Calculated properties

Al2As2GaP (space group I-4m2), (001)-plane biaxial strain: +1% by PBE+D3(BJ) → strain energy per atom 1.535 meV/atom, average in-plane normal stress (+ tensile, − compressive) 1.123 GPa
ordered Sn0.75Ge0.25 (space group P-4m2), -2.4% (001) biaxial strain, out-of-plane dimension fixed by GFN1-xTB (tight binding) → strain energy per atom 15.71 meV/atom, average in-plane normal stress (+ tensile, − compressive) -3.574 GPa
NiPt (space group P2), +1.6% uniaxial strain along [001] by PBE → DOS within ~0.2 eV of EF 1.573 states/eV per atom, spin polarisation near the Fermi level -58.70 %, maximum local spin moment 0.816 μB, strain energy per atom 2.487 meV/atom, σ (uniaxial, tension positive) 3.662 GPa [observed: unstrained Ni0.5Pt0.5 (alloy, Fm-3m): ordered moment 0.28 μB (for Ni, magnetic diffuse neutron scattering)]
ordered AlAs0.5Sb0.5 (space group R3m), cell parameters taken from Ga2AsSb by PBEsol → avg. NN distance rNN 2.515 Å, mean distance between the aluminum site and the 4 closest atoms 2.555 Å
ordered GaTe0.25Se0.25S0.5, two-dimensional structure, +2% in-plane biaxial strain by r2SCAN (remark: doubtful) → electron affinity χ 4.3 eV
magnesium sulfide (space group P63mc), (0001)-plane biaxial strain: -1.2% by HSE06@PBE → calculated smallest direct gap 4.718 eV
La2Na2O10V3 (space group I4/mmm) by PBE+U → magnetization M 0.2 μB per atom
CdI2-type hafnium diselenide, (0001)-plane biaxial strain: -0.75% by LDA → frequency of the lowest Γ-point optical mode (negative values denote imaginary frequencies) 96.72 cm^-1
Ba2ZrTiO6 (space group Fm-3m), +1.6% biaxial strain in the (110) plane by r2SCAN → calculated smallest direct gap 2.651 eV
Mg5ZnO6 (space group C2/m), +2.4% biaxial strain in the (001) plane, other dimensions held by rigid-ion Morse (force field) → strain energy per atom 12.65 meV/atom, average in-plane normal stress (+ tensile, − compressive) 8.301 GPa
SnGeSSe3 (space group P3m1) by PET-OMat-S+D3(BJ) (machine-learned potential) → mean atomic volume 23 A^3/atom
CaGaLiP2 (space group I-4m2) by PBEsol (remark: without LO-TO splitting) → highest Γ-point phonon frequency 455 cm^-1
Ge3N8Zr3 (space group C2) by LDA → CBM effective mass 0.65 m_0
NbW2C3 (space group P3m1), P3m1 order with 17% unlike pairs by PBEsol → formation enthalpy 0.4 eV/atom
C2N3Nb5 (space group R-3m) by r2SCAN → DOS within ~0.2 eV of EF 0.433 states/eV per atom
MnCoPdNi (space group Pmmm), +0.5% biaxial strain in the (001) plane by LDA (remark: doubtful) → Fermi velocity averaged over the Fermi surface 2.220 10⁵ m/s
AgInI2, sheet, +1.6% uniaxial strain along a shortest lattice vector by LAK → electron affinity χ 3.2 eV
rock salt titanium carbide (space group Fm-3m) by LDA (remark: without LO-TO splitting) → highest Γ-point phonon frequency 553 cm^-1
Co3Fe2Pd3 (space group P-4m2), cell parameters taken from Fe2Co3Ni3 by PBE → magnetization M 1.4 μB per atom
zirconium silicate (space group F-43m) by PBEsol → K0 108 GPa [observed: ZrSiO4 (zircon, I41/amd): bulk modulus 227 GPa]
cubic barium zirconate, (110)-plane biaxial strain: +1% by PBEsol → ρ_calc 6.159 g/cm^3, avg. NN distance rNN 2.271 Å, minimum first-shell distance around Zr 2.099 Å, longest Zr bond length in the first coordination shell 2.116 Å, lattice strain Δd/d0 of the (110) planes -0.677 % [observed: unstrained BaZrO3 (perovskite type, Pm-3m): density 6.232 g/cm³ (X-ray cell volume)]
ordered GeS0.25Se0.5Te0.25 (space group Pm), -0.75% [010] uniaxial strain by rev-vdW-DF2 → hole effective mass (harmonic mean over directions) 0.301 m_0, strain energy per atom 0.285 meV/atom, σ (uniaxial, tension positive) -0.401 GPa
CsTiSSe (space group Pmm2) by PBE (remark: doubtful: it includes the strain energy of another functional's geometry) → formation enthalpy -1.0 eV/atom
SiO2 (space group P6322), +1.5% biaxial strain in the (11-20) plane, other dimensions held by HSE06@PBE → calculated smallest direct gap 7.215 eV [observed: unstrained SiO2 (P42/mnm): optical gap 8.75 eV (single crystal, 290 K, optical absorption threshold)]
Ge2HfO8Sn (space group I-4) by MACE-MPA-0 (machine-learned potential) → mean atomic volume 11 A^3/atom
AuCoH4O4 (space group P-1) by r2SCAN+rVV10 (remark: doubtful) → DOS within ~0.2 eV of EF 0.203 states/eV per atom, spin polarisation near the Fermi level 79.56 %
K3Sr (space group Pm-3m) by MACE-MPA-0 (machine-learned potential) → formation enthalpy 0.1 eV/atom
MoSeS (space group P-6m2) by LDA → CBM effective mass 0.65 m_0
AuNiSn2 (space group P-3m1) by PBE → ρ_calc 10.14 g/cm^3, avg. NN distance rNN 2.664 Å, unit-cell parameter a 4.163 Å, c-axis lattice parameter 5.379 Å, mean distance between the gold site and the 8 closest atoms 2.821 Å [observed: a = 4.124, c = 5.292 Å (single crystal, X-ray diffraction)]
ZrVSi2 (space group Pmc21) by PBEsol → formation enthalpy -0.6 eV/atom
MgZnO2 (space group Pmc21), +3% uniaxial strain along [100], other dimensions held by PET-MAD-S 1.6 (machine-learned potential) → frequency of the lowest Γ-point optical mode (negative values denote imaginary frequencies) 104.5 cm^-1
Ag2AlCo (space group P4/mmm) by r2SCAN (remark: doubtful) → DOS within ~0.2 eV of EF 0.555 states/eV per atom